PW91 gives Ti-site W in AlNiCoTi (space group P4mm) (25% W) a density of states within about 0.4 eV of the Fermi energy of 0.806 states/eV per atom.

MACE-MPA-0 (machine-learned potential) predicts that PbSn<sub>5</sub>La<sub>8</sub> (space group I-4) has a bulk elastic modulus of 37 GPa.

PBE+D3(BJ) predicts that the (110) surface plane of niningerite (MgS) (9.2 Å film) (remark: doubtful: it includes the strain energy of another functional's geometry) has a surface energy σ of 1.40 J/m2.

rev-vdW-DF2 predicts that a (0001) film of Si3N4 (about 7 Å thick) has an electron affinity χ of 4.02 eV.

DFT (PBEsol) gives N-site P (site 2 of 6) in ordered Ga<sub>0.5</sub>Al<sub>0.5</sub>N (space group Cm) (1 in 12) a calculated largest energy gap near the Fermi level of 1.563 eV and a calculated occupied-unoccupied gap of 1.563 eV.

PET-OMAD-S (machine-learned potential) gives rock-salt NaH a G<sub>H</sub> of 18.23 GPa, a Young's modulus (Voigt–Reuss–Hill average) of 42.98 GPa, an elastic stiffness constant C<sub>11</sub> of 45.46 GPa, an elastic stiffness constant C<sub>12</sub> of 10.76 GPa and an elastic stiffness constant C<sub>44</sub> of 18.84 GPa.

MS2 predicts that a (11-20)-oriented wurtzite InSb surface (9.4 Å film) has a calculated direct band gap of 1.099 eV. In experiments on bulk InSb (F-43m), the band gap is 0.17 eV (298 K).

LDA (VWN) gives TaS<sub>2</sub> (space group R-3m) a Fermi-level density of states of 0.499 states/eV per atom and an average band velocity magnitude at E<sub>F</sub> of 5.911 10⁵ m/s.

DFT (PBE) gives In-site Pb (site 1 of 2) in In<sub>2</sub>Sc<sub>3</sub>Y<sub>2</sub>N<sub>7</sub> (space group Imm2) (1 in 4) a cell length a of 3.344 angstrom, a unit-cell parameter b of 4.726 angstrom, a c lattice constant of 23.28 angstrom, an average distance from the impurity site to the 6 nearest atoms of 2.495 angstrom and an atomic volume change ΔΩ/Ω<sub>0</sub> of 1.973 %.

HSE06@PBE predicts that the (110) surface of C (space group Fd-3m) (18.9 Å film, hydrogen-capped) has an electron affinity χ of 0.81 eV.

DFT (r2SCAN) gives NiCoTi<sub>2</sub>Si<sub>8</sub> (space group Cmmm) a density of states within about 0.4 eV of the Fermi energy of 0.331 states/eV per atom.

DFT (r2SCAN) predicts that a (110) film of SnPtTe4 (about 11 Å thick ({100} on the underlying cubic axes)) has an electron affinity χ of 4.80 eV.

MS2 predicts that the (110) surface of B2 GaCo (space group Pm-3m) (16.3 Å film) (remark: doubtful: it includes the strain energy of another functional's geometry) has a surface energy σ of 1.79 J/m2.

PET-OMat-S (machine-learned potential) gives ordered Hf<sub>0.2</sub>Zr<sub>0.8</sub>N (space group I4/m) a bulk elastic modulus of 240 GPa.

DFT (r2SCAN) predicts that a (100)-oriented TaTe<sub>4</sub> surface (space group P4/mcc) (6.6 Å film) has a surface energy σ of 0.12 J/m2.

DFT (LDA) gives a (001)-oriented Ag surface (space group Fm-3m) (4.1 Å film) (remark: doubtful: it includes the strain energy of another functional's geometry) a surface energy σ of 1.32 J/m2. When Ag (Fm-3m) is measured, the mean surface energy is 1.1 J/m² (solid-vapour, at the melting point).

DFT (PBE) gives Sb-site S in ordered Ga<sub>0.5</sub>Al<sub>0.5</sub>Sb (space group P-4m2) (1 in 16) a cell length a of 4.387 angstrom, a c lattice constant of 6.206 angstrom, an average distance from the impurity site to the 4 nearest atoms of 2.560 angstrom and an atomic volume change ΔΩ/Ω<sub>0</sub> of -0.892 %.

SCAN gives a 2D sheet of InTe (space group R3m) (1 layer) an ionization potential of 5.67 eV.

rev-vdW-DF2 gives a 2D sheet of H<sub>2</sub>FeO<sub>2</sub> (space group P-3m1) (1 layer) a cleavage energy of 0.53 J/m2.

DFT (PBEsol) predicts that S substituting for N in ZrN (space group P-3m1) (1 in 18) has a density of states within about 0.4 eV of the Fermi energy of 0.400 states/eV per atom.

DFT (r2SCAN) gives PbHg<sub>3</sub>Na<sub>4</sub>Li<sub>8</sub> (space group Pm-3m) an E<sub>form</sub> of -0.24 eV/atom.

DFT (PBE) gives a (100)-oriented NiPdGe<sub>2</sub> surface (space group Pmn2<sub>1</sub>) (3.5 Å film) a density of states within about 0.2 eV of the Fermi energy of 0.655 states/eV per atom.

DFT (PBEsol) gives C-site N (site 1 of 3) in Ta<sub>5</sub>ZrC<sub>6</sub> (space group P-3m1) (1 in 24) a density of states within about 0.4 eV of the Fermi energy of 0.301 states/eV per atom.

DFT (PBE) gives a neutral Sr vacancy in WMgSrBaO<sub>6</sub> (space group F-43m) (40-atom cell) a mean outward displacement of first-shell atoms from the defect site of 0.095 angstrom and a maximum atomic displacement in the host lattice of 0.096 angstrom.

DFT (PBE) predicts that Sn<sub>3</sub>HfS<sub>5</sub>Se<sub>2</sub>Te (space group P1) has a density of 5.111 g cm⁻³, a mean nearest-neighbour distance of 2.616 angstrom, a cell length a of 7.540 angstrom, a unit-cell parameter b of 7.609 angstrom, a c lattice constant of 7.658 angstrom and a mean bond length at the Sn site for 6-fold coordination of 2.697 angstrom.

DFT (PBEsol) gives a (11-20)-oriented ordered AlP<sub>0.5</sub>As<sub>0.5</sub> surface (space group R3m) (3.9 Å film) an ionization potential of 5.85 eV.

DFT (PBE) gives a (110)-oriented ReMoS<sub>2</sub>Te<sub>2</sub> surface (space group Imm2) (5.0 Å film) a density of states within about 0.2 eV of the Fermi energy of 0.479 states/eV per atom.

DFT (LDA) gives a 2D sheet of TiGePTe<sub>2</sub> (space group R3m) (2 layers) a cleavage energy of 0.39 J/m2.

DFT (PBEsol) predicts that a slab cut parallel to the (111) plane of NiSi<sub>2</sub> (about 12 Å thick, with Ti for the outermost Si) has a workfunction of 3.37 eV.

PBE+D3(BJ) predicts that ordered PtSe<sub>1.5</sub>Te<sub>0.5</sub> (space group P3m1) has a cell length a of 3.850 angstrom, a c lattice constant of 9.666 angstrom, a density of 10.10 g cm⁻³, a mean nearest-neighbour distance of 2.568 angstrom and a mean interlayer d-spacing of 9.666 angstrom.

DFT (PBE) predicts that orthorhombic tridymite (SiO2) (space group C2221) has a volume of 15.7 A^3/atom. In the lab, SiO2 (C2221) shows a volume of 15.08 Å³/atom (diffraction).

DFT (PBEsol) predicts that a (010)-oriented Bi<sub>3</sub>SbS<sub>3</sub>Te<sub>3</sub> surface (space group Cm) (4.2 Å film) (remark: doubtful) has a film thickness measured between the outermost atomic centers of 5.267 angstrom.